Na2AgCl3 in Immm, -1% biaxial strain in the (001) plane
functional: r²SCAN
atomic volume: 21.6 Å3/atom

MgO in P42/mnm
functional: PET-OMAD-S (machine-learned potential)
atomic volume: 12.5 Å3/atom
measured: MgO (Fm-3m): volume = 9.34 Å³/atom (296 K, diffraction)

In$_4$Sb$_3$P in Cm, -1% uniaxial strain along [001]
functional: r²SCAN
atomic volume: 32.6 Å3/atom

lithium zinc arsenide in P6$_3$mc
functional: MS-B86bl
atomic volume: 16.9 Å3/atom

B$_2$NP in Pmn2$_1$, at 6 GPa
functional: GGA-PBEsol
atomic volume: 8.3 Å3/atom

ScInS$_2$ in P6$_3$/mmc, -4.5% biaxial strain in the (0001) plane
functional: r2SCANh
atomic volume: 21.0 Å3/atom

cubic perovskite BTO
functional: PET-MAD-S 1.6 (machine-learned potential)
atomic volume: 12.7 Å3/atom
measured: volume = 12.86 Å³/atom (diffraction)

Na$_3$MoO$_3$F$_3$ in R3, -4.5% biaxial strain in the (0001) plane
functional: PET-OMat-S (machine-learned potential)
atomic volume: 13.1 Å3/atom
measured: unstrained Na3MoO3F3 (R3): volume = 13.31 Å³/atom (diffraction)

Ti$_3$SeS in Cmcm
functional: r²SCAN
atomic volume: 18.4 Å3/atom

Y2TeSeF2 in C2/m
functional: r²SCAN
atomic volume: 22.8 Å3/atom

Ge$_5$S$_4$Se in R$\bar{3}$m
functional: r2SCAN+rVV10
atomic volume: 19.9 Å3/atom

Au$_2$PdSn in I$\bar{4}$m2
functional: TM
atomic volume: 17.4 Å3/atom

ZrPt2Se3Te3 in P3m1
functional: r2SCAN+D3(BJ)
atomic volume: 24.4 Å3/atom

Ga$_5$AlAs$_4$Sb$_2$ in P3m1
functional: r²SCAN
atomic volume: 24.8 Å3/atom

CdZnSe2 in P-4m2, +2% biaxial strain in the (001) plane
functional: SevenNet-l3i5 (machine-learned potential)
atomic volume: 27.0 Å3/atom

carbon in Fd$\bar{3}$m
functional: DFT-LDA
atomic volume: 5.5 Å3/atom
measured: volume = 5.67 Å³/atom (diffraction)